PBEsol run on trigonal Sc4InBN6 (space group P3m1, #156) finished: volume = 13.2 Å³ per atom
r2SCAN run on orthorhombic Ni3Pd (space group Pmmn, #59), ISPIN = 1 finished: density of states within about 0.2 eV of the Fermi level = 3.041 states/eV per atom
vdW-DF-C09 run on orthorhombic ordered Si1.5Ge0.5C (space group Imm2, #44) finished: density of states within about 0.2 eV of the Fermi level = 0.130 states/eV per atom
PBE run on Cu2InGaSe4 (space group I-42m), +2.25% uniaxial strain along [001] finished: lattice constant a = 5.739 Å, lattice constant c = 11.76 Å, density = 5.381 g/cm³, mean distance to the nearest neighbour = 2.477 Å, shortest distance from In to its first shell of neighbours = 2.653 Å, longest distance from In to its first shell of neighbours = 2.653 Å
PBEsol run on stephanite (Ag5SbS4) finished: longest distance from S to its first shell of neighbours = 2.868 Å
SevenNet-l3i5+D3(BJ) (machine-learned potential) run on Sc3InN4 (space group P21/m), -1.5% uniaxial strain along [100] finished: energy relative to the unstrained cell = 2.431 meV/atom, uniaxial stress, positive in tension = -4.480 GPa
RPBE run on orthorhombic sodium hydroxide (NaOH) (space group Pbcm, #57) finished: mean electron mass = 0.46 electron masses
PBE run on tetragonal RbK2Mn2F7 (space group I4/mmm, #139), +1% isotropic strain within the (001) plane (remark: not the ground state) finished: lowest optical phonon at the zone centre (negative if imaginary) = 56.90 cm⁻¹
PBE run on orthorhombic ordered Hf0.25Zr0.5Ti0.25N (space group Pmm2, #25), under uniaxial strain of -0.75% in the [100] direction finished: longest distance from Ti to its first shell of neighbours = 2.260 Å, mean transverse strain = 0.205 %
PET-OMat-S (machine-learned potential) run on monoclinic TaTi3Ge4Si4 (space group C2, #5) finished: energy of formation = -0.45 eV per atom
r2SCAN+rVV10 run on cubic Ag2CoPb (space group Fm-3m, #225) (remark: not the ground state) finished: net moment = 0.49 μB per atom
PBE run on rhombohedral Li8VO6 (space group R-3, #148), +2% isotropic strain within the (0001) plane finished: strain normal to the (0001) plane = -1.262 %
PBEsol run on SnGeSTe (space group R3m) finished: bulk modulus = 43 GPa
PBEsol run on Co2NiCu (space group Pmm2), -3.6% biaxial strain in the (001) plane, other dimensions held finished: net moment = 0.90 μB per atom
PBEsol run on tetragonal strontium hafnate (space group I4/mcm, #140), under biaxial strain of -2.25% in the (001) plane, other dimensions fixed finished: mean distance to the nearest neighbour = 2.144 Å, shortest distance from Sr to its first shell of neighbours = 2.533 Å, longest distance from Sr to its first shell of neighbours = 2.793 Å
SCAN run on orthorhombic IrPdSi2 (space group Pmn2_1, #31) (remark: doubtful: it includes the strain energy of another functional's geometry) finished: energy of formation = -0.70 eV per atom
PBE0 run on trigonal Sc2Ge2Se5 (space group P-3m1, #164) finished: calculated band gap = 1.92 eV
GLLB-SC run on monoclinic ordered Sn0.5Si0.5O2 (space group P2_1, #4), -1% isotropic strain within the (010) plane (remark: doubtful: the k-points may have missed a band edge, or a crossing of bands) finished: calculated smallest direct gap = 5.271 eV
PBE run on monoclinic Ru2CoNiSi8 (space group C2/m, #12) finished: density of states within about 0.4 eV of the Fermi level = 0.236 states/eV per atom
PET-MAD-S 1.6 (machine-learned potential) run on orthorhombic SnGe2C3 (space group Imm2, #44) finished: lowest optical phonon at the zone centre (negative if imaginary) = 155.2 cm⁻¹
r2SCAN+D3(BJ) run on zinc-blende indium(III) phosphide finished: volume = 25.4 Å³ per atom [observed: volume 25.41 Å³/atom (diffraction)]
PBEsol run on Hf4SnSe10, freestanding sheet finished: mean distance to the nearest neighbour = 2.643 Å, height between the outermost atoms = 3.515 Å, lattice constant a = 3.726 Å, lattice constant b = 32.40 Å, mean distance from the Sn site to its 6 nearest neighbours = 2.713 Å
LDA run on orthorhombic titanium monosilicide (TiSi) (space group Cmmm, #65) finished: density of states within about 0.2 eV of the Fermi level = 0.544 states/eV per atom
PBE run on rhombohedral ordered Ga1.5Al0.5O3 (space group R3, #146), -1% isotropic strain within the (0001) plane finished: lattice constant a = 4.950 Å, lattice constant c = 13.59 Å, density = 5.736 g/cm³, mean distance to the nearest neighbour = 1.916 Å, shortest distance from Al to its first shell of neighbours = 1.888 Å, longest distance from Al to its first shell of neighbours = 1.980 Å
PBEsol run on hexagonal Nb2CAl (space group P6_3/mmc, #194), with the lattice vectors of Nb2CSn finished: calculated band gap = 0.00 eV [observed: unstrained Nb2CAl (P63/mmc): band gap 0 eV (a metal, no gap)]
CHGNet 0.3.0 (machine-learned potential) run on hexagonal gallium(III) nitride finished: volume = 11.7 Å³ per atom [observed: volume 11.52 Å³/atom (diffraction)]
PBEsol run on orthorhombic Pd2Ag3Cu2Ga (space group Pmmm, #47) (remark: doubtful: it includes the strain energy of another functional's geometry) finished: energy of formation = -0.15 eV per atom
PBE run on hexagonal Cr2CGe (space group P6_3/mmc, #194), with the lattice vectors of Ti2CGe finished: mean distance to the nearest neighbour = 2.249 Å, mean distance from the Cr site to its 3 nearest neighbours = 2.036 Å
PBE+D4 run on rhombohedral GaAlO3 (space group R3m, #160), -1% isotropic strain within the (0001) plane finished: hole mass (harmonic mean over directions) = 0.808 m_e, energy relative to the unstrained cell = 3.386 meV/atom, mean in-plane stress, positive in tension = -5.355 GPa
PBE run on orthorhombic PrFe2Se4 (space group Cccm, #66) finished: volume = 23.9 Å³ per atom
PW91 run on orthorhombic CoVTe4 (space group Cmmm, #65) finished: calculated band gap = 0.00 eV
LDA run on orthorhombic Fe3CoPd3 (space group Imm2, #44), with the lattice vectors of Fe3CoNi3 finished: calculated band gap = 0.00 eV